DFT results

| crystal | symmetry | case | experimental value | functional | calculated VBM–CBM gap [eV] |
|---|---|---|---|---|---|
| tetragonal Cu₂Ag₂SnSb | P4mm, tetragonal | - | - | HISS+SOC | 0.00 |
| trigonal Mg₂CdZn₃Te₆ | P3m1, trigonal | (0001) plane strained biaxially by +0.8% | - | evGW0@r2SCAN | 2.45 |
| tetragonal CdZn₃O₄ | P4̄m2, tetragonal | - | CdZn3O4 (alloy, P63mc): band gap 2.46 eV (film, near-band-edge luminescence) | SCAN0 | 2.74 |
| CaPtAl | P-62m | - | - | HSE12s | 0.00 |
| greenockite (cadmium sulfide) | - | uniaxial strain ∥ [0001]: +2% | unstrained CdS (P63mc): band gap 2.4 eV (295 K) | r2SCAN+D3(BJ) | 1.56 |
| cubic BaZn | Pm3̄m, cubic | - | - | PBEsol+SOC | 0.00 |
| tetragonal BeHgSi₂P₄ | I4̄, tetragonal | - | - | DFT-HSE06 | 1.91 |
| tetragonal K₃OBr | P4/mbm, tetragonal | - | - | DFT-HSE06 | 2.15 |
| tetragonal Ir₂InPb | P4/mmm, tetragonal | - | - | DFT-HSE06 | 0.00 |
| brookite (titanium dioxide) | - | +2.25% shear, axes [100] and [001] | unstrained TiO2 (brookite, Pbca): band gap 3.0 eV | r2SCAN0 | 4.96 |
| MgLa2SiO6 | R-3 | - | - | DFT-HSE06 | 5.44 |
| tetragonal LaAg₂GeSi | I4mm, tetragonal | - | - | DFT-PBEsol | 0.00 |
| trigonal Sn₂GeS₂Se₄ | P3m1, trigonal | - | - | rVV10 | 0.00 |
| cubic lead metasilicate (PbSiO₃) | Pm3̄m, cubic | (001) plane strained biaxially by -4.5% | - | rMS-RPBEl | 1.58 |
| orthorhombic V₂Rh₃ | Immm, orthorhombic | - | - | DFT-PBEsol | 0.00 |
| AlB4N5 | Imm2 | +2% biaxial strain in the (001) plane, other dimensions held | - | DFT-PBEsol | 3.01 |
| monoclinic Mg₃Sn₂Te₅ | C2/m, monoclinic | - | - | DFT-HSE06 | 0.42 |
| trigonal Ru₇Al₂ | P3̄m1, trigonal | with the lattice vectors of Fe₇Al₂ | - | OFR2 | 0.00 |
| rhombohedral Ag₅Sn | R32, rhombohedral | (101̄0) plane strained biaxially by +3.6% | - | HSE12s | 0.00 |
| orthorhombic La₂CdSi₂ | Immm, orthorhombic | - | - | DFT-r2SCAN | 0.00 |
| monoclinic Hf₃SnSe₆Te₂ | P2/m, monoclinic | - | - | r2SCAN+D3(BJ) | 0.00 |
| tetragonal BaAg₃Ge | I4mm, tetragonal | - | - | HISS | 0.00 |
| PdSeO4 | C2/c | +3.6% uniaxial strain along [100], other dimensions held | - | DFT-r2SCAN | 1.63 |
| 3R-NbS2 | R3m | +3% shear strain between [11-20] and [0001] | unstrained NbS2 (P63/mmc): band gap 0 eV (a metal, no gap) | HSE06+D3(BJ) | 0.00 |
| rhombohedral YNaSTe | R3m, rhombohedral | - | - | N12-SX | 1.92 |
| tetragonal gallium niobate (GaNbO₄) | I4̄, tetragonal | - | - | DFT-HSE06 | 6.55 |
| tetragonal CaTiPt₂Sn | I4̄m2, tetragonal | with the lattice vectors of CaTiPt₂Al | - | DFT-PBEsol | 0.00 |
| rhombohedral scandium(III) selenide (Sc₂Se₃) | R3̄, rhombohedral | - | Sc2Se3 (Fddd): band gap 2.13 eV | DFT-HSE06 | 1.84 |
| monoclinic MgZnO₂ | C2/m, monoclinic | uniaxial strain ∥ [010]: -1% | MgZnO2 (alloy, P63mc): band gap 4.5 eV (film) | mBJ | 4.14 |
| 2H delafossite silver aluminate | - | - | AgAlO2 (Pna21): band gap 2.8 eV (powder) | PBE0 | 3.62 |
| orthorhombic TaNbBi₂ | Pmm2, orthorhombic | (010) plane strained biaxially by +2% | - | DFT (LDA) | 0.00 |
| 2H-WS2 | P63/mmc | - | band gap 1.4 eV (indirect, bulk) | DFT-HSE06 | 1.60 |